DFT results

Q: What does HSE06 give for Nb$_{2}$Al [No. 139]?
A: The N(E) within ~0.2 eV of E$_{F}$ is 0.859 states/eV per atom and the avg. Fermi velocity v$_{F}$ is 3.184 10⁵ m/s.

Task: estimate the EV93 result for Ba$_{2}$Cu$_{2}$CoO$_{2}$S$_{2}$ [No. 139] (at 9 GPa).
Answer: N(E) within ~0.2 eV of E$_{F}$ 0.277 states/eV per atom, DOS spin polarization near E$_{F}$ -63.11 % and maximum spin magnetic moment on a single atom 1.630 μB
In the lab, Ba2Cu2CoO2S2 (I4/mmm) at ambient pressure shows an ordered moment of 4.5 μB (for Co, 5 K, powder neutron diffraction).

Q: What does optB88-vdW give for NiAs-type titanium arsenide (at 2 GPa)?
A: The N(E) within ~0.2 eV of E$_{F}$ is 0.834 states/eV per atom and the avg. Fermi velocity v$_{F}$ is 2.861 10⁵ m/s.

Task: estimate the SCAN result for La2Co2I [P-6m2].
Answer: N(E) within ~0.2 eV of E$_{F}$ 0.714 states/eV per atom

Task: estimate the PBEsol+SOC result for ScHf3N4 [Pm-3m].
Answer: N(E) within ~0.2 eV of E$_{F}$ 0.271 states/eV per atom

Task: estimate the r2SCAN+SOC result for Y3InO [Pm-3m].
Answer: N(E) within ~0.2 eV of E$_{F}$ 0.545 states/eV per atom

Q: What does MS0 give for Pt$_{3}$Li$_{2}$ [No. 164]?
A: The N(E) within ~0.2 eV of E$_{F}$ is 0.433 states/eV per atom.

Q: What does r2SCAN+SOC give for Zr2NTe [P63/mmc]?
A: The N(E) within ~0.2 eV of E$_{F}$ is 0.373 states/eV per atom.

Task: estimate the LDA result for CsCl-type VRu.
Answer: N(E) within ~0.2 eV of E$_{F}$ 1.554 states/eV per atom and avg. Fermi velocity v$_{F}$ 3.135 10⁵ m/s

Task: estimate the r²SCAN result for Si$_{4}$GeSn$_{3}$ [No. 35] (+3% biaxial strain in the (001) plane).
Answer: N(E) within ~0.2 eV of E$_{F}$ 0.017 states/eV per atom, strain energy per atom 16.19 meV/atom and average in-plane stress (tensile positive) 3.252 GPa

Task: estimate the r2SCAN+D3(BJ) result for Pd3TeS3Se2 [P3m1].
Answer: N(E) within ~0.2 eV of E$_{F}$ 0.368 states/eV per atom

Task: estimate the r2SCAN+SOC result for Cu$_{2}$CdSnSeTe$_{3}$ [No. 8].
Answer: N(E) within ~0.2 eV of E$_{F}$ 0.026 states/eV per atom

Task: estimate the r2SCAN+D4 result for Sr$_{2}$Zn$_{3}$ [No. 71].
Answer: N(E) within ~0.2 eV of E$_{F}$ 0.533 states/eV per atom

Q: What does r2SCAN+SOC give for BaLaCu$_{2}$Ge$_{2}$ [No. 99]?
A: The N(E) within ~0.2 eV of E$_{F}$ is 0.417 states/eV per atom.

Task: estimate the WC result for L12 Au$_{3}$Cu (-4.5% uniaxial strain along [111]) (remark: doubtful).
Answer: N(E) within ~0.2 eV of E$_{F}$ 0.292 states/eV per atom, avg. Fermi velocity v$_{F}$ 9.050 10⁵ m/s and strain energy per atom 12.35 meV/atom

Q: What does HISS give for AuNiP [P4/nmm]?
A: The N(E) within ~0.2 eV of E$_{F}$ is 0.537 states/eV per atom.

Task: estimate the LDA result for MgZr3N [Pmmm].
Answer: N(E) within ~0.2 eV of E$_{F}$ 0.596 states/eV per atom

Q: What does LDA give for ScHf$_{3}$O$_{2}$S$_{2}$ [No. 156]?
A: The N(E) within ~0.2 eV of E$_{F}$ is 0.588 states/eV per atom.

Task: estimate the r²SCAN result for MnFeB$_{2}$ [No. 38] (+4.5% biaxial strain in the (001) plane, other dimensions held).
Answer: N(E) within ~0.2 eV of E$_{F}$ 0.303 states/eV per atom, avg. Fermi velocity v$_{F}$ 4.212 10⁵ m/s, DOS spin polarization near E$_{F}$ -8.35 %, maximum spin magnetic moment on a single atom 2.777 μB, strain energy per atom 56.19 meV/atom and average in-plane stress (tensile positive) 21.92 GPa

Q: What does r2SCAN-L give for Hf$_{2}$AgNi$_{3}$Al$_{2}$ [No. 115]?
A: The N(E) within ~0.2 eV of E$_{F}$ is 0.623 states/eV per atom.

Q: What does HSEsol give for Sr$_{2}$TiNbO$_{6}$ [No. 87] (+3% uniaxial strain along [110], other dimensions held)?
A: The N(E) within ~0.2 eV of E$_{F}$ is 0.194 states/eV per atom.

Task: estimate the HISS+SOC result for HfPdNi$_{2}$Ge$_{2}$ [No. 99] (+3% biaxial strain in the (001) plane, other dimensions held).
Answer: N(E) within ~0.2 eV of E$_{F}$ 0.597 states/eV per atom

Task: estimate the AM05 result for Nb$_{6}$IrNi [No. 200].
Answer: N(E) within ~0.2 eV of E$_{F}$ 0.811 states/eV per atom

Q: What does r2SCAN+D4 give for La$_{2}$Ag$_{2}$O$_{5}$ [No. 12] (-3% biaxial strain in the (100) plane)?
A: The N(E) within ~0.2 eV of E$_{F}$ is 0.275 states/eV per atom and the average in-plane stress (tensile positive) is -7.032 GPa.